{"formula": "C10H10F6IN2P", "sg": "C2/m", "xc": "CAM-B3LYP", "calculated lowest direct band-gap energy E_dir [eV]": 7.790}
{"formula": "rock-salt CdS", "case": "-4.5% (110) biaxial strain, out-of-plane dimension fixed", "xc": "r2SCAN meta-GGA", "calculated lowest direct band-gap energy E_dir [eV]": 2.769, "measured": "unstrained CdS (P63mc): band gap 2.42 eV"}
{"formula": "C6H12Se2", "sg": "No. 2", "xc": "HSEsol", "calculated lowest direct band-gap energy E_dir [eV]": 2.895}
{"formula": "beta-InSe", "sg": "No. 194", "case": "under +3.6% shear between [1-100] and [11-20]", "xc": "GW (G0W0@PBE)", "calculated lowest direct band-gap energy E_dir [eV]": 1.209, "measured": "unstrained InSe (P63/mmc): band gap 1.34 eV (12 K, photoluminescence)"}